Calculations on V6CrMg2O12(010) surface [Cc, #9] with PET-MAD, on structures that it relaxed and DFT didn't (remark: on the second side of (010), next to Cr and V) yield an energy barrier for dissociating gaseous H2 on the surface from a machine learning force field (MLFF), with structures optimised by the same model of 0.29 eV, a ΔE‡(H2* dissociation, MLIP//MLIP) of 1.30 eV, a transition-state energy for H2 dissociation (MLIP energies and geometries) of 0.29 eV and an E_ads(dissociated H2, adjacent fragments, MLIP//MLIP) of -0.43 eV.
Calculations on BeKAs(11-24) surface [P63/mmc, #194] with r²SCAN+rVV10 yield a VBM depth below vacuum of 3.69 eV.
With HSE06, we obtain for Cr7Rb3O12 [C2/m, #12] a theoretical bandgap of 3.72 eV.
Calculations on MgWN2 [P63/mmc] with r²SCAN+rVV10 yield a B0 of 284 GPa.
With r²SCAN+rVV10, we obtain for Al2LiO2N [Cmc21, #36] a hole self-trapping energy of 0.05 eV and a STH level depth of 0.72 eV.
With HSE06 with spin-orbit coupling, we obtain for layered NbLiO2 a minimum direct gap minus fundamental gap from HSE06 with spin-orbit coupling of 0.00 eV and an Eg(HSE06) − Eg(HSE06+SOC) of 0.06 eV.
Calculations on α-WSi2(110) surface (slab: large) with RPBE yield a RPBE-calculated carbon adsorption energy ΔE_C* of 1.85 eV, a RPBE-calculated oxygen adsorption energy ΔE_O* of -0.65 eV and a carbon adsorption energy minus oxygen adsorption energy calculated with the RPBE functional of 2.51 eV.
With r2SCAN, we obtain for Ga8ZnTi3 [P4/mmm, #123] a mass density of 6.99 g/cc, an energy relative to the most stable decomposition products of 45 meV/atom, an energy of cohesion of 3.54 eV/atom and a DOS at EF of 0.43 per eV per atom.
With r2SCAN, we obtain for ζ-Ta4C3(0001) surface [R-3m, #166] a work function Φ of 4.84 eV.
Calculations on ZnBa3O [Pnma, #62] with r2SCAN yield an atomic volume of 32.1 Å3/atom.
Calculations on Ti4K2O9 [P-3c1, #165] with r2SCAN yield a theoretical bandgap of 3.51 eV. As measured, Ti4K2O9 (C2/m) has a band gap of 3.54 eV (optical absorption edge).
With r2SCAN, we obtain for SnZrGe [P4/nmm, #129] an enthalpy of formation of -0.40 eV/atom.
Calculations on In5Ac2Ba8SbO20 [Pmmm, #47] with r2SCAN yield an enthalpy of formation of -2.54 eV/atom.
Calculations on ThBaAs2 [P63/mmc, #194] with r2SCAN yield a total magnetic moment per atom of 0.00 μ_B/atom.
Calculations on BaFeO4 [Pnma] (compare: mixture) with RPBE yield a V_RPBE of 16.88 Å3/atom, a formation energy computed using the RPBE functional of -1.676 eV/atom and a RPBE max. site moment of 1.18 Bohr magnetons. In the lab, BaFeO4 (Pnma) shows a volume of 15.08 Å³/atom (diffraction).
With r2SCAN, we obtain for AuPd3S4 [Pmmm, #47] an enthalpy of formation of -0.35 eV/atom.
With r2SCAN, we obtain for Al6Co8Y9Lu [Pm, #6] an energy relative to the most stable decomposition products of 74 meV/atom, an energy of cohesion of 4.45 eV/atom and a DOS at EF of 0.57 per eV per atom.
Calculations on W2ZrBa4O12 [R-3m, #166] with r2SCAN yield a total magnetic moment per atom of 0.00 μ_B/atom.
With r2SCAN, we obtain for Zr4N3 [C2/m] an atomic volume of 13.9 Å3/atom.
With HSE06, we obtain for Al5AgSe5S3 [P-43m, #215] a theoretical bandgap of 2.21 eV.
With r2SCAN, we obtain for V2PaSi2C(001) surface [P4/mmm, #123] a work function Φ of 3.12 eV.
Calculations on Ta2Al2LaSr3O12 [P-4m2, #115] with r2SCAN (remark: the magnetic order is undecided) yield a max. atomic moment of 0.16 Bohr magnetons, a magnetic polarization J of 0.05 T and a modulus of the electron spin polarization P(EF) of 79 %.
With r2SCAN, we obtain for Ge3B7As3N7 [P-3, #147] a mass density of 3.48 g/cc, an energy relative to the most stable decomposition products of 13 meV/atom and an energy of cohesion of 5.83 eV/atom.
Calculations on TiBa2O4 [I4/mmm, #139] with an optimally tuned hybrid with spin-orbit coupling yield a theoretical bandgap of 3.65 eV.